Computed values

r²SCAN+SOC predicts that the point defect Cu_{Pt} in hexagonal Pt2Sn3 [#194] (Cu doping level: 25%) has a density of states within about 0.4 eV of the Fermi level of 0.312 states/eV per atom.

HSE06 gives an orthorhombic HfS4Sr2(100) slab [#55] (film thickness 18.2 Å) a calculated smallest direct gap of 2.455 eV.

PBEsol gives orthorhombic ordered Ta1.5Nb0.5Ru [#38] a formation energy of -0.25 eV per atom.

PBEsol predicts that Sn4PbSe5S [C2/m] has a volume of 26.6 Å³ per atom.

MVS predicts that tetragonal InRh8 [#139] has a density of states within about 0.2 eV of the Fermi level of 1.670 states/eV per atom.

PBEsol gives tetragonal CsIn3K [#139] a bulk modulus of 19 GPa.

PBEsol predicts that rhombohedral Cr2K2O8Sr [#166] has an elastic constant C44 of 18.88 GPa, a Poisson's ratio (Hill average) of 0.321, a longitudinal speed of sound in a polycrystal of 4.361 km/s, a transverse speed of sound in a polycrystal of 2.239 km/s and an elastic Debye temperature of 304.5 K.

HSE06 predicts that a tetragonal ordered Mg0.4Cd0.6S(100) slab [#119] (film thickness 4.1 Å) has a surface energy of 0.40 J/m².

r2SCAN predicts that monoclinic ordered Ru8Si0.5Ge0.5 [#12] has a volume of 13.6 Å³ per atom.

r2SCAN gives Hf substituting for V in VMo7 [R-3m] (1 in 4) a density of states within about 0.4 eV of the Fermi level of 0.510 states/eV per atom.

HSE06 predicts that the point defect Ga_{Zn} (site 3 of 4) in orthorhombic MgO3Zn2 [#38] (site fraction 1/8) has a calculated widest gap near the Fermi level of 2.314 eV and a calculated gap between filled and empty levels of 0.000 eV. In experiments on MgO3Zn2 (alloy, P63mc), the band gap is 3.99 eV (film, optical transmission).

r2SCAN predicts that A15 triniobium aluminide has a lattice constant a of 5.179 Å. In the lab, it shows a = 5.186 Å (cubic).